Computed values

Formula; Symmetry; System; Method; Volume [Å³/atom]; measured
tetragonal V3O; P4/nmm, tetragonal; -; DFT (r2SCAN); 12; -
hexagonal Ni4GeAs3; P63/mmc, hexagonal; -; DFT (r2SCAN); 14; -
orthorhombic Mn3Fe7B10; Pccn, orthorhombic; -; DFT (r2SCAN); 8; -
orthorhombic Ge4Se3S; Pmn21, orthorhombic; -; hybrid DFT (HSE06); 23; -
orthorhombic CaGdAlO4; Cmcm, orthorhombic; -; DFT (r2SCAN); 11; -
orthorhombic Ti34N41; Amm2, orthorhombic; -; DFT (r2SCAN); 11; -
cubic Nb15MoCo16Ge12Si4; I-43m, cubic; -; DFT (r2SCAN); 15; -
Bi2TeO6; P321; -; DFT (r2SCAN); 15; -
cubic BaBi3; Pm-3m, cubic; -; r²SCAN+rVV10; 33; -
rhombohedral Ca3Ge4S7; R3, rhombohedral; -; r²SCAN+rVV10; 22; -
orthorhombic Mo2NiB4; Immm, orthorhombic; -; DFT (r2SCAN); 9; -
orthorhombic La12MgSi5; Immm, orthorhombic; -; DFT (r2SCAN); 31; -
Hf2Si3Se; Cmcm; -; r²SCAN+rVV10; 17; -
monoclinic ZnGa2GeAsP3; Cm, monoclinic; -; DFT (r2SCAN); 21; -
hexagonal CsTiTaW7Si18N36; P-6m2, hexagonal; -; DFT (r2SCAN); 13; -
monoclinic MnAl2; C2/c, monoclinic; spin polarisation off; DFT (r2SCAN); 13; -
hexagonal ScAlO3; P63cm, hexagonal; -; DFT (r2SCAN); 10; ScAlO3 (Pnma): volume = 9.30 Å³/atom (283 K, diffraction)
triclinic LiBiMg7Sn3O16; P1, triclinic; -; DFT (r2SCAN); 12; -
orthorhombic Al4Ge3Sb4SiO24; Cmm2, orthorhombic; -; r²SCAN+rVV10; 10; -
Bi2SeS2; Pnma; -; r²SCAN+rVV10; 26; -
tetragonal BaCaH4; P4/nmm, tetragonal; -; DFT (r2SCAN); 16; -
Sn3MoTe3O2F16; C2; -; r²SCAN+rVV10; 16; -
triclinic Bi2O2(SO3); P1, triclinic; -; DFT (r2SCAN); 15; -
trigonal Pb2Hf4N3; P-3m1, trigonal; -; DFT (r2SCAN); 17; -
KSr4Au2Si2Cl3; R-3m; -; r²SCAN+rVV10; 27; -
NaCuZnTe2; P3m1; -; DFT (r2SCAN); 26; -
cubic MgGa26N27; F-43m, cubic; -; DFT (r2SCAN); 11; -
LaNdGa2O6; P21/m; -; DFT (r2SCAN); 12; -
rhombohedral Co3NiSi4; R3, rhombohedral; -; DFT (r2SCAN); 11; -
hexagonal Pt6Sb; P63/m, hexagonal; -; DFT (r2SCAN); 16; -
trigonal Mo3ReSi8; P3221, trigonal; -; DFT (r2SCAN); 13; -
hexagonal ErMgPd; P-62m, hexagonal; -; DFT (r2SCAN); 21; -